GaZr₂Sb₃ (space group #115), +1.2% shear strain between [100] and [001] by HSE06 => density of states within about 0.2 eV of the Fermi level 0.281 states/eV per atom, energy relative to the unstrained cell 0.711 meV/atom, shear stress 0.841 GPa
TiYNO₂ (space group #24) by r2SCAN => energy of formation -3.02 eV per atom
NbS2 (space group C2/m) by SCAN => calculated band gap 0.00 eV [measured: NbS2 (P63/mmc): band gap = 0 eV (a metal, no gap)]
AgCd₂Fe (space group #123), +2% biaxial strain in the (001) plane by HSE06 (remark: doubtful) => energy relative to the unstrained cell 2.493 meV/atom, mean in-plane stress, positive in tension 1.187 GPa
LaAl4AgS8 (space group R3m) by MVS => mean electron mass 0.41 electron masses
normal spinel magnesium orthostannate by PBEsol+D3(BJ) => energy of formation -2.39 eV per atom
wurtzite cadmium(II) sulfide by r2SCAN => calculated band gap 1.63 eV [measured: band gap = 2.45 eV (298 K)]
CdPbCaO₂ICl (space group #8) by r2SCAN => lowest optical phonon at the zone centre (negative if imaginary) 52.46 cm⁻¹, mean electronic relative permittivity 4.335, long-wavelength refractive index (mean over directions) 2.082